First-principles data

crystal, symmetry, system, theory, mean atomic volume [A^3/atom], experimental value
TaNbCo₄Al₂, "P4/mmm, no. 123", -, TPSS, 13.0, -
Ta₆PdPt, "Pm3̄, no. 200", uniaxially strained by +0.8% along [111], PBEsol, 17.0, -
Pb3Hg2Se2Te3, R3m, -, r²SCAN, 30.4, -
ZrSPo, "Pnma, no. 62", -, HSE06+D3(BJ), 26.1, -
C10H8N2, P21/c, -, HSE06+D3, 10.5, "volume = 10.67 Å³/atom (100 K, diffraction)"
Co₇Ni, "P6̄m2, no. 187", -, MACE-MPA-0 (machine-learned potential), 10.9, -
dizirconium carbide, "P3̄m1, no. 164", -, MACE-MPA-0 (machine-learned potential), 17.3, -
Cr₆InSi, "Pm3̄, no. 200", under biaxial strain of -1% in the (001) plane, r²SCAN, 12.3, -
SrCaCoMoO₆, "P4₂/m, no. 84", -, r²SCAN, 11.9, -
YTaN2O, Fmmm, -, r²SCAN, 12.3, -
BaIr₂Ga₅, "Immm, no. 71", -, r²SCAN, 20.6, -
AgCuAlInSe4, I-4, -, MACE-MPA-0 (machine-learned potential), 25.4, -